| formula | space group | case | theory | remark | result | experiment |
|---|---|---|---|---|---|---|
| MgBe3Se4 | P-43m | - | HSE06+BSE | - | refractive index at 589 nm including excitonic effects 2.554 | - |
| HfRhPtAl | I-4m2 | - | PBEsol | - | Poisson's ratio from the Hill-averaged bulk and shear moduli 0.363 | - |
| WSnS2Se2 | P-3m1 | - | rVV10 | - | ΔHf -0.31 eV atom⁻¹ | - |
| Zn2SnTe2Se2 | P2 | P = 6 GPa | r2SCAN | without LO-TO splitting | top zone-centre optical mode 236 cm⁻¹ | - |
| V6ZnSb | Pm-3 | - | SOGGA11 | - | density of states N(E) averaged over approximately EF ± 0.2 eV 1.849 states/eV per atom | - |
| BeCd3Se2Te2 | Fmm2 | - | r2SCAN | - | ΔHf -0.64 eV atom⁻¹ | - |
| HfTaNbC3 | P3m1 | (11-20) plane strained biaxially by +2.4% | TPSS | - | calculated bandgap 0.00 eV | - |
| nickel monosilicide | P6_3/mmc | - | BEEF-vdW | - | cell volume per atom 12.9 A^3/atom | NiSi (Pnma): volume 12.10 Å³/atom (diffraction) |
| PdPtIn2 | Fm-3m | - | BEEF-vdW | - | density of states N(E) averaged over approximately EF ± 0.2 eV 0.394 states/eV per atom; average Fermi velocity 9.317 10⁵ m/s; Hill shear modulus 24.86 GPa; polycrystalline Young's modulus (Hill) 69.42 GPa; single-crystal elastic constant C11 127.9 GPa; single-crystal elastic constant C12 103.5 GPa | - |
| Al4GeSb2Te | I-42m | - | r2SCAN | - | ΔHf -0.27 eV atom⁻¹ | - |
| LaCo2Sn2B | P4/mmm | in the LaCo2Ga2B lattice | PET-OMat-S (machine-learned potential) | - | lowest optical phonon frequency at Γ (imaginary shown as negative) 50.57 cm⁻¹ | - |
| Ra2LaSbO6 | R-3 | -1.5% [11-20] uniaxial strain | OFR2 | - | calculated lowest direct bandgap 4.101 eV | - |
| InGa3P3Sb | R3m | (0001) plane strained biaxially by -0.5% | PBEsol | - | lowest optical phonon frequency at Γ (imaginary shown as negative) 41.81 cm⁻¹ | - |
| MgSnTe2 | R-3m | - | MACE-MPA-0 (machine-learned potential) | without LO-TO splitting | top zone-centre optical mode 188 cm⁻¹ | - |
| WV2SiC4 | P3m1 | - | PBEsol | - | incompressibility 227 GPa | - |
| K2SnGeBr6 | R3 | - | r2SCAN | - | ΔHf -1.33 eV atom⁻¹ | - |
| SrGeTa2O8 | C2/m | - | r2SCAN | - | low-frequency dielectric constant 9.2 | - |
| Mg2CdHg2Te5 | R3m | - | r2SCAN | - | lowest optical phonon frequency at Γ (imaginary shown as negative) 17.65 cm⁻¹ | - |
| Sn2Pb2STe2Se | Pm | - | rev-vdW-DF2 | without LO-TO splitting | top zone-centre optical mode 235 cm⁻¹ | - |
| Mg2RuCd | Imm2 | - | r2SCAN | - | calculated density 6.334 g/cm³; average nearest-neighbor distance 2.783 angstrom; cell parameter a 3.600 angstrom; b lattice parameter 4.260 angstrom; length of lattice vector c 8.961 angstrom; avg. NN distance at the Cd site (14 neighbors) 3.017 angstrom | - |
| orthorhombic tridymite (silica) | C222_1 | (100) plane strained biaxially by -2% | HSE06 | - | calculated lowest direct bandgap 7.534 eV; strain energy Es 3.587 meV atom⁻¹; mean in-plane normal stress in the tension-positive convention -1.910 GPa | unstrained SiO2 (P42/mnm): optical gap 8.75 eV (single crystal, 290 K, optical absorption threshold) |
| Ba4SrN2S2 | C2/m | - | r2SCAN | doubtful: two programs disagree under PBEsol | b lattice parameter 5.061 angstrom | - |
| Ti3MoGe2 | P-3m1 | - | r2SCAN | - | cell volume per atom 15.3 A^3/atom | - |
| CaP2O6 | C2/m | - | r2SCAN | - | cell volume per atom 13.4 A^3/atom | CaP2O6 (Cc): volume 13.07 Å³/atom (296 K, diffraction) |